Compound	Symmetry	Case	Functional	Result	expt.
Zn3STe2	P1, #1	-	PET-OMat-S (machine-learned potential)	Hill-averaged shear modulus GH 26.72 GPa; E_Hill 68.33 GPa; ν (Hill average) 0.279; speed of sound (longitudinal, polycrystalline) 3.926 km s⁻¹; transverse acoustic velocity vT in polycrystalline form 2.174 km s⁻¹; Debye characteristic temperature from elastic data 251.2 K	-
bcc thallium	-	-	PET-OMat-S (machine-learned potential)	Hill-averaged shear modulus GH 3.59 GPa; E_Hill 10.29 GPa; elastic stiffness coefficient c11 32.68 GPa; elastic stiffness coefficient c12 23.08 GPa; elastic stiffness coefficient c44 2.95 GPa; ν (Hill average) 0.435	C11 = 43 GPa (at 523 K, by inelastic neutron scattering), C12 = 39 GPa (at 523 K, by inelastic neutron scattering), C44 = 12 GPa (at 523 K, by inelastic neutron scattering); Tl (P63/mmc): Young's modulus = 7.9 GPa; Tl (hcp, P63/mmc): Poisson's ratio = 0.454; Tl (hexagonal, P63/mmc): shear modulus = 2.8 GPa
Ti5WRu4	P4/mmm, #123	-	PET-OMat-S (machine-learned potential)	Hill-averaged shear modulus GH 94.04 GPa; E_Hill 244.5 GPa; elastic stiffness coefficient c11 357.9 GPa; elastic stiffness coefficient c12 130.1 GPa; elastic stiffness coefficient c13 124.2 GPa; elastic stiffness coefficient c33 360.2 GPa	-
ZrNb3O6	R-3, #148	-	MACE-MPA-0 (machine-learned potential)	Hill-averaged shear modulus GH 49.01 GPa; E_Hill 130.0 GPa; elastic stiffness coefficient c11 184.5 GPa; elastic stiffness coefficient c12 92.03 GPa; elastic stiffness coefficient c13 94.93 GPa; elastic stiffness coefficient c33 191.3 GPa	-
Cd6SSeTe4	P-3m1, #164	-	MACE-MPA-0 (machine-learned potential)	Hill-averaged shear modulus GH 17.35 GPa; E_Hill 46.16 GPa; elastic stiffness coefficient c11 66.19 GPa; elastic stiffness coefficient c12 35.58 GPa; elastic stiffness coefficient c13 33.92 GPa; elastic stiffness coefficient c33 69.94 GPa	-
AuSbTe2	Cmmm, #65	-	PET-MAD-S 1.6 (machine-learned potential)	Hill-averaged shear modulus GH 25.73 GPa; E_Hill 67.80 GPa; ν (Hill average) 0.317; speed of sound (longitudinal, polycrystalline) 3.308 km s⁻¹; transverse acoustic velocity vT in polycrystalline form 1.711 km s⁻¹; Debye characteristic temperature from elastic data 189.9 K	-
Mg2HgSe2Te	Cmc21, #36	-	PET-MAD-S 1.6 (machine-learned potential)	Hill-averaged shear modulus GH 15.77 GPa; E_Hill 42.15 GPa; ν (Hill average) 0.337; speed of sound (longitudinal, polycrystalline) 3.574 km s⁻¹; transverse acoustic velocity vT in polycrystalline form 1.773 km s⁻¹; Debye characteristic temperature from elastic data 191.7 K	-
NbWOs6	P-3m1, #164	-	PET-OMat-S (machine-learned potential)	Hill-averaged shear modulus GH 157.1 GPa; E_Hill 404.5 GPa; elastic stiffness coefficient c11 529.1 GPa; elastic stiffness coefficient c12 225.4 GPa; elastic stiffness coefficient c13 188.2 GPa; elastic stiffness coefficient c33 591.5 GPa	-
cubic zirconia	Fm-3m, #225	-	PET-OMat-S (machine-learned potential)	Hill-averaged shear modulus GH 104.5 GPa; E_Hill 273.1 GPa; elastic stiffness coefficient c11 519.0 GPa; elastic stiffness coefficient c12 93.88 GPa; elastic stiffness coefficient c44 62.12 GPa; ν (Hill average) 0.307	Young's modulus = 210 GPa (cubic), C11 = 410 GPa (cubic, single crystal, Y2O3-stabilised, 4-20 wt% Y2O3), C12 = 110 GPa (cubic, single crystal, Y2O3-stabilised, 4-20 wt% Y2O3), C44 = 60 GPa (cubic, single crystal, Y2O3-stabilised, 4-20 wt% Y2O3), Poisson's ratio = 0.31 (cubic, 298 K); ZrO2 (monoclinic, P21/c): shear modulus = 96 GPa (polycrystal, 298 K)
lithium orthoniobate	C2/m, #12	-	optPBE-vdW	Hill-averaged shear modulus GH 38.50 GPa; E_Hill 101.8 GPa; ν (Hill average) 0.322; speed of sound (longitudinal, polycrystalline) 6.152 km s⁻¹; transverse acoustic velocity vT in polycrystalline form 3.151 km s⁻¹	-
ScLiAlSn	Pmmm, #47	in the ScAgAlSn lattice	SevenNet-l3i5 (machine-learned potential)	Hill-averaged shear modulus GH 29.68 GPa; E_Hill 75.22 GPa; ν (Hill average) 0.267; speed of sound (longitudinal, polycrystalline) 4.768 km s⁻¹; transverse acoustic velocity vT in polycrystalline form 2.688 km s⁻¹; Debye characteristic temperature from elastic data 328.2 K	-
MoNi4Pd2Zn	P-4m2, #115	-	MACE-MPA-0 (machine-learned potential)	Hill-averaged shear modulus GH 78.33 GPa; E_Hill 204.8 GPa; elastic stiffness coefficient c11 261.2 GPa; elastic stiffness coefficient c12 153.2 GPa; elastic stiffness coefficient c13 136.7 GPa; elastic stiffness coefficient c33 227.3 GPa	-
Ga3B3As4Sb2	P3m1, #156	-	MACE-MPA-0 (machine-learned potential)	Hill-averaged shear modulus GH 30.24 GPa; E_Hill 79.52 GPa; elastic stiffness coefficient c11 102.0 GPa; elastic stiffness coefficient c12 41.79 GPa; elastic stiffness coefficient c13 55.95 GPa; elastic stiffness coefficient c33 152.1 GPa	-
ScRhPtSn	I-4m2, #119	-	PET-OMAD-S (machine-learned potential)	Hill-averaged shear modulus GH 61.61 GPa; E_Hill 163.7 GPa; elastic stiffness coefficient c11 216.7 GPa; elastic stiffness coefficient c12 120.2 GPa; elastic stiffness coefficient c13 135.5 GPa; elastic stiffness coefficient c33 217.3 GPa	-
Hg3S2Te	Cc, #9	ordered, space group P1	PET-OMat-S (machine-learned potential)	Hill-averaged shear modulus GH 14.16 GPa; E_Hill 38.21 GPa; ω_max(Γ) of the simulation cell 242.8 cm⁻¹; E − E(Imm2 ordering) -2.181 meV/atom; ν (Hill average) 0.350; speed of sound (longitudinal, polycrystalline) 2.894 km s⁻¹	-
PdCu4Ag2In2	C2/m	-	PET-OMat-S (machine-learned potential)	Hill-averaged shear modulus GH 22.91 GPa; E_Hill 64.02 GPa; ν (Hill average) 0.397; speed of sound (longitudinal, polycrystalline) 3.770 km s⁻¹; transverse acoustic velocity vT in polycrystalline form 1.556 km s⁻¹; Debye characteristic temperature from elastic data 209.3 K	-